First-principles data

We ran DFT-r2SCAN on ErAgSn (space group P63mc) and found that its atomic volume is 23.2 Å³ per atom. When Sc₂Nb (space group C2/m, No. 12) is calculated with DFT-r2SCAN, the atomic volume is 21.9 Å³ per atom. We ran DFT-r2SCAN on Ag₃Au₈In₂ (space group Cmmm, No. 65) and found that its atomic volume is 20.1 Å³ per atom. When BaPtBi (space group P6̄m2, No. 187) is calculated with r2SCAN+rVV10, the atomic volume is 30.7 Å³ per atom. We ran r2SCAN+rVV10 on Cs₂TcCl₂F₄ (space group C2/m, No. 12) and found that its atomic volume is 22.5 Å³ per atom. We ran DFT-r2SCAN on Sr2Pd6GaSn (space group C2/m) and found that its atomic volume is 21.8 Å³ per atom. When SrYAgS₃ (space group Pnma, No. 62) is calculated with DFT-r2SCAN, the atomic volume is 23.5 Å³ per atom. We ran DFT-r2SCAN on Gd₃N₂S (space group P3̄m1, No. 164) and found that its atomic volume is 17.4 Å³ per atom. When Cs₇TaAs₄ (space group Pmn2₁, No. 31) is calculated with r2SCAN+rVV10, the atomic volume is 39.7 Å³ per atom. We ran DFT-r2SCAN on Pd₂AuZn₉ (space group P4/mmm, No. 123) and found that its atomic volume is 14.2 Å³ per atom. When VNiGa (space group I4mm, No. 107) is calculated with DFT-r2SCAN, the atomic volume is 12.6 Å³ per atom. When V4O3F9 (space group P1) is calculated with r2SCAN+U, the atomic volume is 12.6 Å³ per atom. Measurements on K2Hg3Ge2S8 (Aea2) find a volume of 25.17 Å³/atom (293 K, diffraction). When α-K₂Hg₃Ge₂S₈ is calculated with r2SCAN+rVV10, the atomic volume is 25.5 Å³ per atom. When NaCuCo₂F₈ (space group Cmmm, No. 65) is calculated with r2SCAN+U, the atomic volume is 11.7 Å³ per atom. We ran DFT-r2SCAN on V₃Mo (space group Fm3̄m, No. 225) and found that its atomic volume is 13.9 Å³ per atom. When V₂RhIr (space group P4/mmm, No. 123) is calculated with DFT-r2SCAN, the atomic volume is 13.6 Å³ per atom. When Ta₄NiGe (space group P4/mcc, No. 124) is calculated with DFT-r2SCAN, the atomic volume is 16.1 Å³ per atom. We ran DFT-r2SCAN on Cs3Li2PbF9 (space group P-3m1) and found that its atomic volume is 18.0 Å³ per atom. In experiments on Cs2PtI6 (Fm-3m), the volume is 40.73 Å³/atom (diffraction). We ran r2SCAN+rVV10 on vacancy-ordered double perovskite cesium hexaiodoplatinate and found that its atomic volume is 40.4 Å³ per atom. When Zr₆C₃O₂N (space group C2/m, No. 12) is calculated with DFT-r2SCAN, the atomic volume is 12.6 Å³ per atom. When Ba2Ir4Sn3Sb (space group P-4m2) is calculated with DFT-r2SCAN, the atomic volume is 23.2 Å³ per atom. When CrMn₂Ni (space group P4/mmm, No. 123) is calculated with DFT-r2SCAN, the atomic volume is 13.1 Å³ per atom. When SnS₂ (tin(IV) sulfide) (space group R3̄m, No. 166) is calculated with r2SCAN+rVV10, the atomic volume is 25.7 Å³ per atom. We ran DFT-r2SCAN on Ca₂Ir₃GaGe₄ (space group P4̄m2, No. 115) and found that its atomic volume is 18.3 Å³ per atom. When Ag₆AuZn₂ (space group C2/m, No. 12) is calculated with DFT-r2SCAN, the atomic volume is 16.6 Å³ per atom. When Sr₄Rh₂TiO₉ (space group P321, No. 150) is calculated with DFT-r2SCAN, the atomic volume is 13.4 Å³ per atom. We ran r2SCAN+rVV10 on KLi₃U₂Se₆ (space group C2/m, No. 12) and found that its atomic volume is 25.5 Å³ per atom. We ran r2SCAN+rVV10 on C7H4O2SZn (space group C2/c) and found that its atomic volume is 11.7 Å³ per atom. We ran DFT-r2SCAN on Ni₃Pt₃Al₂ (space group Pmmm, No. 47) and found that its atomic volume is 13.0 Å³ per atom. We ran DFT-r2SCAN on Cu₂SbTe (space group P6̄m2, No. 187) and found that its atomic volume is 19.9 Å³ per atom. When C9H16O4 (space group P-1) is calculated with r2SCAN+rVV10, the atomic volume is 7.8 Å³ per atom. Measurements on GeO2 (P42/mnm) find a volume of 9.20 Å³/atom (diffraction). We ran DFT-r2SCAN on GeO₂ (germanium oxide) (space group R32, No. 155) and found that its atomic volume is 18.8 Å³ per atom.